crystal	symmetry	case	functional	remark	result	experimental value
ScLaN2	P4/mmm, no. 123	-	PBE	doubtful	near-Fermi-level density of states (DOS, window half-width ≈ 0.2 eV) 0.115 states/eV per atom	-
columbite titanium dioxide	-	+1% uniaxial strain along [001], other dimensions held	PET-MAD-S 1.6 (machine-learned potential)	without LO-TO splitting	maximum zone-center phonon frequency (no LO-TO splitting) 790 cm-1	unstrained TiO2 (rutile, P42/mnm): highest zone-centre phonon = 826 cm⁻¹ (Raman)
WV2CN2	Pm, no. 6	-	SCAN	doubtful: it includes the strain energy of another functional's geometry	ΔH_f -0.65 eV per atom	-
MoWSSe3	P3m1, no. 156	-	PBE0@PBE	-	theoretical VBM–CBM gap 1.82 eV	-
Mo2NiCsO8	P-3, no. 147	-	r2SCAN	-	magnetic moment 0.20 Bohr magnetons per atom	-
MoWO6	P4mm	-1.6% biaxial strain in the (001) plane	PBE	-	mean atomic volume 14.4 Å³/atom	-
AlGaAsSb	Pmm2, no. 25	-1% uniaxial strain along [100]	MACE-MPA-0 (machine-learned potential)	-	strain energy 0.677 meV per atom; tension-positive uniaxial stress -0.817 GPa	-
half-Heusler MnIrSb	-	+0.75% biaxial strain in the (111) plane	PBE	-	near-Fermi-level density of states (DOS, window half-width ≈ 0.2 eV) 0.583 states/eV per atom; average v_F 4.220 10⁵ m/s; degree of spin polarisation around E_F 22.63 %; largest atomic spin magnetic moment 3.951 μB; strain energy 1.236 meV per atom; direction-averaged in-plane stress σ_ip (positive for tension) 1.312 GPa	-
NiRu	R-3m, no. 166	-	PBE	-	near-Fermi-level density of states (DOS, window half-width ≈ 0.2 eV) 1.380 states/eV per atom; average v_F 3.578 10⁵ m/s	-
AgCsF3	I4/mcm, no. 140	-2.4% biaxial strain in the (100) plane	r2SCAN	-	mean atomic volume 17.1 Å³/atom	unstrained AgCsF3 (I4/mcm): volume = 17.94 Å³/atom (diffraction)
ordered Si0.125Ge0.875	P3m1, no. 156	-	PBEsol	-	compression modulus 71 GPa	-
frankdicksonite (barium fluoride)	-	-	PET-MAD-S 1.6 (machine-learned potential)	-	compression modulus 61 GPa	bulk modulus = 58.1 GPa (adiabatic)
Ni2PdZrSi4	Pm, no. 6	+4.5% biaxial strain in the (001) plane	PBE	-	near-Fermi-level density of states (DOS, window half-width ≈ 0.4 eV) 0.439 states/eV per atom	-
hexagonal diamond Si	P63/mmc	-	SCAN	-	compression modulus 100 GPa	Si (diamond, Fd-3m): bulk modulus = 98 GPa
ZnNiZr6	Pm-3, no. 200	-	PBE	-	near-Fermi-level density of states (DOS, window half-width ≈ 0.2 eV) 1.332 states/eV per atom	-
Cu8Ni3Co	Pm-3m, no. 221	-	LAK	-	near-Fermi-level density of states (DOS, window half-width ≈ 0.4 eV) 0.521 states/eV per atom; degree of spin polarisation around E_F -7.64 %; largest atomic spin magnetic moment 1.964 μB	-
Al2GaB3N6	Cm, no. 8	-	SevenNet-l3i5+D3(BJ) (machine-learned potential)	-	Voigt–Reuss–Hill shear modulus 83.10 GPa; VRH Young's modulus 213.0 GPa; isotropic Poisson ratio (VRH) 0.281; longitudinal wave velocity of the polycrystalline aggregate 8.504 km/s; transverse wave speed c_T in a polycrystalline solid 4.689 km/s; Debye characteristic temperature from elastic data 753.8 K	-
Ca2BaS3	P-3m1, no. 164	-	GLLB-SC	-	theoretical direct gap E_g,dir 4.541 eV	-
Ti2CuAl	P4/mmm	-	PBE	-	near-Fermi-level density of states (DOS, window half-width ≈ 0.2 eV) 1.003 states/eV per atom	-
IrVSi	F-43m, no. 216	-	PET-OMat-S (machine-learned potential)	-	Voigt–Reuss–Hill shear modulus 72.96 GPa; VRH Young's modulus 192.4 GPa; elastic constant C11 244.2 GPa; elastic constant C12 142.6 GPa; elastic constant C44 92.96 GPa; isotropic Poisson ratio (VRH) 0.318	-
LiPO2H2	C2/m, no. 12	-	PBE+D4	-	theoretical VBM–CBM gap 5.38 eV	-
HfSSe	P3m1, no. 156	-	GW (G0W0 from PBE)	-	theoretical VBM–CBM gap 1.29 eV	-
MoTiN2	P3m1, no. 156	-	SevenNet-l3i5 (machine-learned potential)	-	compression modulus 260 GPa	-
GaAlNAs	P3m1	+3% uniaxial strain along [1-100]	PBEsol	-	near-Fermi-level density of states (DOS, window half-width ≈ 0.2 eV) 0.133 states/eV per atom; tension-positive uniaxial stress 2.037 GPa	-
gallium(II) sulfide (GaS)	-	2D form, +1.2% biaxial strain in its plane	PET-OMat-S (machine-learned potential)	-	strain energy 2.512 meV per atom; mean in-plane 2D stress (positive = tensile) 1.142 N/m	-
ordered Mg0.5Zn0.5O	Pm, no. 6	+2% biaxial strain in the (010) plane	GLLB-SC	-	effective mass of electrons 0.36 m0	-
SiC	P-6m2	-2% uniaxial strain along [1-100]	GFN1-xTB (tight binding)	-	strain energy 6.632 meV per atom; tension-positive uniaxial stress -6.718 GPa	-
ordered AlSe0.5S0.5	R3m, no. 160	-	LDA	-	mean atomic volume 22.3 Å³/atom	-
Al5As4Sb	I-4m2	+1% biaxial strain in the (001) plane	HSEsol	-	theoretical direct gap E_g,dir 1.859 eV	-
WTiO5	Pm, no. 6	-2.4% uniaxial strain along [001]	PBE	-	theoretical direct gap E_g,dir 1.444 eV	-
BiTl3F6	Fm-3m, no. 225	-	PBEsol	doubtful: it includes the strain energy of another functional's geometry	ΔH_f -1.90 eV per atom	-
tin monoxide (SnO)	-	2D form, +4% uniaxial strain in its plane, at right angles to a shortest lattice vector, other dimensions held	PBEsol	-	mean nearest-neighbour distance 2.126 Å; thickness excluding van der Waals radii 2.645 Å; minimum first-shell distance around Sn 2.126 Å; longest Sn bond length in the first coordination shell 2.157 Å	-